Simulation summary

Compound	Space group	Functional	Result	experiment
BaLu2S4	Pnma, #62	hybrid DFT (HSE06)	calculated smallest valence-to-conduction band separation at the same k-point 2.60 eV; mass density 5.90 g cm⁻³; formation energy with respect to competing phases -71 meV atom⁻¹	density = 5.99 g/cm³ (CaFe2O4 type, X-ray density)
LiYS2	Pnma	hybrid DFT (HSE06)	calculated smallest valence-to-conduction band separation at the same k-point 3.21 eV	-
Tl2Al4Te9	C2/m	hybrid DFT (HSE06)	calculated smallest valence-to-conduction band separation at the same k-point 1.60 eV	-
CsInBr3	P21/c	hybrid DFT (HSE06)	calculated smallest valence-to-conduction band separation at the same k-point 1.96 eV	-
Li7O2N	P63/mmc, #194	hybrid DFT (HSE06)	calculated smallest valence-to-conduction band separation at the same k-point 3.88 eV	-
Li11Mn2Cl15	Immm, #71	r²SCAN+U+rVV10	calculated smallest valence-to-conduction band separation at the same k-point 3.26 eV	-
Cu2AlPSe4	I-4, #82	hybrid DFT (HSE06)	calculated smallest valence-to-conduction band separation at the same k-point 1.15 eV	-
ordered Cs0.5K0.5AuCl3	I-4m2, #119	HSEsol	calculated smallest valence-to-conduction band separation at the same k-point 1.42 eV; mass density 4.43 g cm⁻³	-
VBr4F	Fmm2, #42	hybrid DFT (HSE06)	calculated smallest valence-to-conduction band separation at the same k-point 1.46 eV	-
SrIBr	Pnma, #62	hybrid DFT (HSE06)	calculated smallest valence-to-conduction band separation at the same k-point 4.56 eV	optical gap = 5.7 eV (78 K)
VOF	Cmmm	hybrid DFT (HSE06)	calculated smallest valence-to-conduction band separation at the same k-point 1.82 eV	-
Rb2PoCl6	P42/m, #84	hybrid DFT (HSE06)	calculated smallest valence-to-conduction band separation at the same k-point 4.65 eV	-
manganotapiolite (MnTa2O6)	-	PBE+U	calculated smallest valence-to-conduction band separation at the same k-point 2.54 eV	-
CuPS3	P42/mnm	hybrid DFT (HSE06)	calculated smallest valence-to-conduction band separation at the same k-point 2.40 eV	band gap = 2.2 eV (298 K, UV-vis diffuse reflectance)
TlBO3	R-3c, #167	r²SCANh	calculated smallest valence-to-conduction band separation at the same k-point 2.68 eV; bandgap calculated with spin–orbit coupling (SOC) 2.09 eV; mass density 7.68 g cm⁻³; formation energy with respect to competing phases -39 meV atom⁻¹	-
KInS2	I-42d	hybrid DFT (HSE06)	calculated smallest valence-to-conduction band separation at the same k-point 2.91 eV	-
V3SeI7	P3m1, #156	hybrid DFT (HSE06)	calculated smallest valence-to-conduction band separation at the same k-point 1.17 eV	-
TlNbO3	Fd-3m	hybrid DFT (HSE06)	calculated smallest valence-to-conduction band separation at the same k-point 2.02 eV	-
TlCdF3	R-3c	hybrid DFT (HSE06)	calculated smallest valence-to-conduction band separation at the same k-point 5.22 eV; mass density 7.12 g cm⁻³	TlCdF3 (perovskite (cubic), Pm-3m): density = 7.309 g/cm³ (298 K, X-ray)
CuSeO4·H2O	P-1, #2	DFT (r2SCAN)	calculated smallest valence-to-conduction band separation at the same k-point 1.51 eV	-
cubic K3Bi	-	hybrid DFT (HSE06)	calculated smallest valence-to-conduction band separation at the same k-point 0.78 eV	-
vacancy-ordered double perovskite K2PdCl6	Fm-3m	hybrid DFT (HSE06)	calculated smallest valence-to-conduction band separation at the same k-point 2.17 eV	-
Cs3Tl2Cl5	I4/m, #87	hybrid DFT (HSE06)	calculated smallest valence-to-conduction band separation at the same k-point 5.14 eV	-
Na2Ga2SnS6	Fdd2, #43	r²SCAN+rVV10	calculated smallest valence-to-conduction band separation at the same k-point 2.28 eV	band gap = 2.29 eV (α, orthorhombic)